At the HSE06 level, intermetallic V3Ru2 (C2/c, #15) (on the lattice of V3Co2) shows a density of states within about 0.4 eV of the Fermi level of 0.655 states/eV per atom.
According to r2SCAN, hafnium zirconium tungsten nitride (Hf3Zr2WN6) (P3m1, #156) has a density of states within about 0.4 eV of the Fermi level of 0.345 states/eV per atom, a shear modulus (Hill average) of 148.2 GPa, a Young's modulus (Hill average) of 377.7 GPa, an elastic constant C11 of 513.2 GPa, an elastic constant C12 of 171.4 GPa and an elastic constant C13 of 155.5 GPa.
According to BEEF-vdW, hafnium zirconium platinum germanide (HfZr2Pt4Ge4) (Immm, #71) (on the lattice of HfZr2Ni4Ge4) has a density of states within about 0.4 eV of the Fermi level of 0.287 states/eV per atom.
At the LDA level, Ge5Si8C (R3m) shows a density of states within about 0.4 eV of the Fermi level of 0.073 states/eV per atom.
At the HSE06 level, intermetallic Ta6CrOsRu4 (Immm, #71) (at 6 GPa) shows a density of states within about 0.4 eV of the Fermi level of 0.611 states/eV per atom.
At the vdW-DF3-opt2 level, ordered Sn1.25Si0.75Pb (P3m1, #156) (at 2 GPa) shows a density of states within about 0.4 eV of the Fermi level of 0.231 states/eV per atom.
According to PBEsol, Ga5AlN4Sb2 (P3m1) has a density of states within about 0.4 eV of the Fermi level of 0.197 states/eV per atom.
According to LDA, NpSi (P21/m) (+1.5% biaxial strain in the (100) plane) has a density of states within about 0.4 eV of the Fermi level of 2.401 states/eV per atom and a largest spin moment on one atom of 2.939 μB.
At the r²SCAN+rVV10 level, AlP2N3 (P-3m1, #164) shows a density of states within about 0.4 eV of the Fermi level of 0.172 states/eV per atom.
At the PBEsol level, SnSiFe6Ge4 (P6/mmm, #191) (remark: doubtful) shows a density of states within about 0.4 eV of the Fermi level of 0.919 states/eV per atom.
According to LDA, intermetallic VAu4 (I4/m, #87) (spins up-up-down) has a density of states within about 0.4 eV of the Fermi level of 0.791 states/eV per atom, a spin polarisation near the Fermi level of 24.27 %, a largest spin moment on one atom of 1.744 μB and an energy relative to the parallel start of -11.85 meV per V atom. Experimentally, VAu4 (I4/m) has an ordered moment of 1 μB (for V, pulsed-field magnetization).
According to PBEsol, titanium tin nitride (Ti4SnN2) (Cmcm, #63) has a density of states within about 0.4 eV of the Fermi level of 0.531 states/eV per atom.
According to PBEsol, magnesium mercury selenide (MgHg5Se6) (R32, #155) (on the lattice of MgPb5Se6) has a density of states within about 0.4 eV of the Fermi level of 0.292 states/eV per atom.
According to TM, Mo4Cr3WMn4Si4 (P-43m, #215) has a density of states within about 0.4 eV of the Fermi level of 0.917 states/eV per atom.
At the GFN1-xTB (tight binding) level, molybdenum platinum sulfide (MoPt3S8) (C2/m, #12) shows a density of states within about 0.4 eV of the Fermi level of 0.325 states/eV per atom.
According to HSE06, zirconium tantalum platinum germanide (ZrTa3Pt2Ge4) (P1, #1) has a density of states within about 0.4 eV of the Fermi level of 0.282 states/eV per atom.